DFT results

Mg2Be2ZrN4 [#166]
functional: r²SCAN
formation energy: -1.33 eV per atom

Se [Pm-3m]
functional: r2SCAN+D3
formation energy: 0.22 eV per atom
experiment: Se (amorphous, vitreous): formation enthalpy 5 kJ/mol (298 K, relative to gray Se)

Li3TlP2 [I-42d]
functional: r²SCAN
formation energy: -0.52 eV per atom

Pd3Bi [Pm-3m]
functional: r²SCAN
formation energy: -0.21 eV per atom

caesium dichloroiodide [#205]
functional: r2SCAN+rVV10
formation energy: -1.36 eV per atom
experiment: CsICl2 (R-3m): formation enthalpy -511 kJ/mol, or -1.324 eV/atom (powder, reaction calorimetry with aqueous silver nitrate)

CoFe2GeO6 [#146]
functional: r2SCAN+U
formation energy: -1.65 eV per atom

NaCrFeP2 [P4/nmm]
functional: r²SCAN
formation energy: -0.43 eV per atom

lanthanum sulfobromide [#14]
functional: vdW-DF3-opt2
formation energy: -2.21 eV per atom

Ba2CoO3 [#12]
functional: r2SCAN+U
formation energy: -2.33 eV per atom

15R-carborundum
functional: PBE
formation energy: -0.06 eV per atom
experiment: formation enthalpy -65.6 kJ/mol (15R, 298 K)

NaBaBi [#186]
functional: PBE
formation energy: -0.75 eV per atom

SrFeF6 [#12]
functional: r2SCAN+U
formation energy: -2.95 eV per atom

Sr2CaWO6 [R3m]
functional: r²SCAN
formation energy: -2.99 eV per atom

CrWO3F3 [#146]
functional: r2SCAN+U
formation energy: -2.62 eV per atom

LaTiN2F [Cc]
functional: r2SCANh
formation energy: -2.44 eV per atom

Rb4Cr2I7Br2 [Pm]
functional: r2SCAN+U
formation energy: -1.23 eV per atom